DFT results

formula & symmetry & case & theory & remark & result & experiment \\
\hline
ZnAl₂SnO₆ & P-3m1 & +2% biaxial (0001) strain at constant perpendicular cell length & PBE+D3(BJ) & - & mean nearest-neighbour distance 1.914 Å; shortest Zn–X distance (X in the first shell) 2.143 Å; longest center-to-vertex distance in the Zn coordination polyhedron 2.143 Å & - \\
Ca2CuAsO4 & P4/mmm & - & MACE-MPA-0 (machine-learned potential) & - & c44 19.31 GPa; polycrystalline Poisson's ratio ν (Hill average) 0.307; longitudinal acoustic velocity (polycrystalline average) 5.947 km/s; isotropic aggregate VS 3.140 km/s; elastic Debye temperature θD 441.8 K & - \\
SiC (carborundum) & P6₃/mmc & - & r²SCAN & - & average DOS within approximately ±0.2 eV of the Fermi level 0.092 states/eV per atom & - \\
ScAl₂B₅P₈ & Cm & - & PBEsol & - & volume 14.6 A^3/atom & - \\
Sc₂InGa₂N₅ & Immm & external pressure of 6 GPa & MACE-MPA-0 (machine-learned potential) & - & volume 10.9 A^3/atom & - \\
Ge₅Sn₇ & Cm & - & PBEsol & - & formation enthalpy 0.07 eV per atom & - \\
Hf2Y & R-3m & - & PET-MAD-S 1.6 (machine-learned potential) & - & compression modulus 61 GPa & - \\
Ni₃Sn₄ & C2/m & biaxial ε∥ = -1%, (100) plane & PBEsol & - & volume 17.3 A^3/atom & unstrained Ni3Sn4 (C2/m): volume 17.86 Å³/atom (diffraction) \\
HfNb & P2₁/m & - & vdW-DF & - & isotropic aggregate VS 1.756 km/s; elastic Debye temperature θD 214.7 K & - \\
β-germanium(II) telluride & - & - & GW (G₀W₀@PBE) & doubtful: the step to a band edge, which was taken from another method's bands, may not hold here & calculated lowest direct band-gap energy E_dir 0.355 eV & - \\
Ti & P6/mmm & at 4 GPa & PBE & doubtful: the average over energy may be far from the value at the Fermi level itself, and can even change the other way & average DOS within approximately ±0.2 eV of the Fermi level 0.956 states/eV per atom & - \\
LaTaN₂O & Fmmm & uniaxial strain ∥ [010]: -1% & r²SCAN & - & electron band mass 0.38 mₑ & - \\
Cd₄SbB₃O₁₀ & Cm & biaxial ε∥ = -2%, (010) plane & PBE & - & energy relative to the unstrained structure 5.368 meV per atom; average in-plane stress (tensile positive) -3.270 GPa & - \\
Ag₂CoAl & P3m1 & external pressure of 2.5 GPa & LDA (VWN) & - & calculated band gap 0.00 eV & - \\
MgCdSn₂O₆ & R3 & +1.5% biaxial (11-20) strain at constant perpendicular cell length & SevenNet-l3i5+D3(BJ) (machine-learned potential) & - & energy relative to the unstrained structure 5.071 meV per atom; average in-plane stress (tensile positive) 4.247 GPa & - \\
GeSi₉C₂ & Cm & biaxial ε∥ = -1.5%, (010) plane & PBEsol & - & volume 16.1 A^3/atom & - \\
InGaSe2 & R3m & +3% biaxial strain in the (0001) plane, other dimensions held & HSE06@PBE & doubtful: the step to a band edge, which was taken from another method's bands, may not hold here & calculated band gap 0.00 eV & - \\
zinc-blende indium mononitride & - & - & PBE & without LO-TO splitting & maximum zone-center phonon frequency (no LO-TO splitting) 435 cm⁻¹ & InN (F-43m): highest zone-centre phonon 457 cm⁻¹ (film, Raman scattering) \\
Li₄Au₂PbSn & R3m & - & revPBE & - & volume 18.7 A^3/atom & - \\
NiRu & R-3m & - & PBEsol & - & formation enthalpy 0.16 eV per atom & - \\
HfSi3C2Ge2 & P3m1 & at 15 GPa & PET-OMat-S (machine-learned potential) & - & volume 13.5 A^3/atom & - \\
InGaS₃ & R-3 & - & MACE-MPA-0 (machine-learned potential) & - & volume 20.7 A^3/atom & - \\
BaCaCr₂O₆ & P4/mmm & spin-restricted & PBE & doubtful: it includes the strain energy of another functional's geometry & energy difference ΔE relative to the ferromagnetically initialised solution 210.5 meV per Cr atom & - \\
NaLuTi2O6 & Amm2 & at 5 GPa & WC & - & harmonic mean of the directional hole effective masses 1.367 mₑ & - \\